Simulation summary

| compound | space group | case | lab value | functional | remark | net magnetic moment μ [μ_B/atom] |
|---|---|---|---|---|---|---|
| rhombohedral ordered GdSe₀.₅Te₀.₅ | R-3m, #166 | - | - | PBEsol | - | 0.00 |
| rhombohedral NiFe | R-3m, #166 | -2% [11-20] uniaxial strain | unstrained Fe0.5Ni0.5 (alloy, Fm-3m): saturation moment per atom = 1.69 μB (experimental value quoted from Swartzendruber et al.) | PBE | - | 1.52 |
| Re3Mn3Sn2 | Pm | - | - | r²SCAN | - | 1.00 |
| orthorhombic Zr₈Co₃Cu | C222, #21 | - | - | PBE | - | 0.00 |
| MoO2 | P42/mnm | on the lattice of PbO2 | - | PBEsol | - | 0.67 |
| tetragonal YBaCuFeO₅ | P4mm, #99 | - | - | revPBE | - | 0.48 |
| monoclinic PtCrO₂ | C2/m, #12 | - | - | LDA | - | 0.00 |
| L12 FeNi₃ | - | +1.5% [111] uniaxial strain | unstrained FeNi3 (Cu3Au type, Pm-3m): saturation moment per atom = 1.2 μB (ordered, approximate) | PBE | - | 1.19 |
| tetragonal SrFe₂HfO₆ | P4/mmm, #123 | - | - | TPSS | - | 0.22 |
| trigonal Mn₂NiS₂Se | P3m1, #156 | (11-20) plane strained biaxially by +1% | - | PBEsol | doubtful | 1.24 |
| tetragonal La₃FeAl₂O₉ | P4/mmm, #123 | - | - | SCAN | - | 0.16 |
| tetragonal AgMnNbO₄ | P4₁22, #91 | - | - | r²SCAN | - | 0.00 |
| trigonal VSeTe | P-3m1, #164 | - | - | rev-vdW-DF2 | - | 0.29 |
| orthorhombic LaCo₅ | Cccm, #66 | -2.4% [010] uniaxial strain | unstrained LaCo5 (CaCu5 type, P6/mmm): saturation moment per atom = 1.18 μB (4.2 K) | LDA | doubtful | 0.94 |
| HgMn3S4 | P-3m1 | at 1.5 GPa | - | LDA | - | 0.18 |
| orthorhombic CoPtPdNi | Pmmm, #47 | - | - | optB86b-vdW | - | 0.82 |